DFT results

We ran LDA on Ge2Si (Imm2, orthorhombic) and found that its V/N is 21.0 A^3/atom. We ran PBE+D3 on GaIn3Sb4 (P-43m, cubic) and found that its V/N is 34.3 A^3/atom. We ran PBEsol+D3(BJ) on InAlPAs (R3m) (+1% biaxial strain in the (0001) plane) and found that its V/N is 23.7 A^3/atom. We ran rigid-ion Morse (force field) on Co5Mg3O8 (Pm, monoclinic) (remark: not the ground state) and found that its V/N is 12.0 A^3/atom. Experiment gives unstrained SiO2 (P41212) a volume of 14.35 Å³/atom (diffraction). We ran PET-OMAD-S (machine-learned potential) on alpha-cristobalite silica (P4_12_12, tetragonal) (ε_[110] = +2%, uniaxial) and found that its V/N is 15.3 A^3/atom. We ran r2SCAN on L10 CoPd (FM) and found that its V/N is 13.1 A^3/atom. When As2GaN3 (Pm, monoclinic) is calculated with PBEsol, the V/N is 13.5 A^3/atom. When AsGa3P2 (P3m1, trigonal) ((0001)-plane biaxial strain: +0.8%) is calculated with CHGNet 0.3.0+D3(BJ) (machine-learned potential), the V/N is 21.0 A^3/atom.